Computed values

Compound & Symmetry & System & Functional & Remark & Cell volume per atom [Å^3/atom] & expt. \\
\hline
orthorhombic Zn3Pt3Mg2 & Amm2, No. 38 & - & DFT (r2SCAN) & - & 15.3 & - \\
rhombohedral Mo2N (dimolybdenum nitride) & R-3m, No. 166 & at 8 GPa & DFT-LDA & - & 11.3 & Mo2N (I41/amd) at ambient pressure: volume = 11.76 Å³/atom (diffraction) \\
HgTl2PbCl4 & C2/m & - & DFT (PBEsol) & - & 29.5 & - \\
trigonal Ni2ScP2 & P-3m1, No. 164 & - & DFT (PBEsol) & - & 14.0 & - \\
orthorhombic Mn2Fr2BrCl5 & Amm2, No. 38 & +1.6% uniaxial strain along [100] & r2SCAN+rVV10 & not the ground state & 29.7 & - \\
Cu3Pt & Pm-3m & - & DFT-LDA & - & 11.9 & - \\
rhombohedral Zn3CdS4 & R3m, No. 160 & at 3 GPa & DFT (PBEsol) & - & 19.7 & - \\
trigonal PdTe2 (palladium ditelluride) & P-3m1, No. 164 & -1% uniaxial strain along [11-20] & hybrid DFT (HSE06) & - & 24.3 & unstrained PdTe2 (P-3m1): volume = 23.90 Å³/atom (113 K, diffraction) \\
rhombohedral AlScN2 & R3m, No. 160 & +2% biaxial strain in the (0001) plane & DFT (PBEsol) & - & 12.7 & - \\
tetragonal Fe5S4 & I4/m, No. 87 & - & DFT (r2SCAN) & - & 15.1 & - \\
tetragonal ZnCd3Te4 & P-4m2, No. 115 & - & PET-OMAD-S (machine-learned potential) & - & 32.6 & - \\
monoclinic BrCl (bromine monochloride) & Cm, No. 8 & - & rVV10 & - & 31.4 & - \\
Al2B4AsP3Sb2 & Cm & - & PET-OMat-S (machine-learned potential) & - & 17.4 & - \\
rhombohedral Sc4Sr2BaO9 & R-3m, No. 166 & - & hybrid DFT (HSE06) & - & 14.0 & - \\
rhombohedral ZnCd2BeS4 & R3m, No. 160 & -1.2% uniaxial strain along [11-20] & PET-OMAD-S+D3(BJ) (machine-learned potential) & - & 19.9 & - \\
CaLaAuZn & F-43m & - & MACE-MPA-0 (machine-learned potential) & - & 25.7 & - \\
tetragonal Hg2SeTe & I-42d, No. 122 & - & DFT-LDA & - & 30.7 & - \\
cubic IrTlCs2Cl6 & Fm-3m, No. 225 & - & hybrid DFT (HSE06) & - & 31.6 & - \\
TiHfCr4 & F-43m & - & revTPSS & - & 13.6 & - \\
triclinic GaInTeS5 & P1, No. 1 & - & PET-OMAD-S (machine-learned potential) & - & 27.0 & - \\
orthorhombic GeSi4 & Imma, No. 74 & - & PET-OMAD-S (machine-learned potential) & - & 20.5 & - \\
Si3GeO8 & P-4 & - & rigid-ion Morse (force field) & doubtful & 17.9 & - \\
ZrPtZn2 & Cmcm & - & DFT (PBEsol) & - & 16.1 & - \\
MgMo2S4 & Fd-3m & - & PET-MAD-S 1.6 (machine-learned potential) & - & 18.8 & - \\
B4N2PAs & R3m & +2.4% uniaxial strain along [11-20] & DFT (PBEsol) & - & 9.3 & - \\
Al2PAs & P3m1 & - & PET-OMAD-S (machine-learned potential) & - & 21.6 & - \\
monoclinic GaInAlBAs4 & Pm, No. 6 & - & r2SCAN+D3(BJ)-ATM & - & 21.4 & - \\
MnFe3Au2C2 & Pm & - & DFT (r2SCAN) & - & 11.7 & - \\
monoclinic VWN & P2/m, No. 10 & - & r2SCAN+SOC & - & 11.2 & - \\
monoclinic Al6WNbHf4 & C2/m, No. 12 & - & PET-OMat-S (machine-learned potential) & - & 17.9 & - \\
rhombohedral Al2Ca3Se6 & R3, No. 146 & - & DFT (r2SCAN) & - & 28.5 & - \\
orthorhombic InSc2YN4 & Cmmm, No. 65 & +1% biaxial strain in the (001) plane & sX-LDA & - & 12.3 & - \\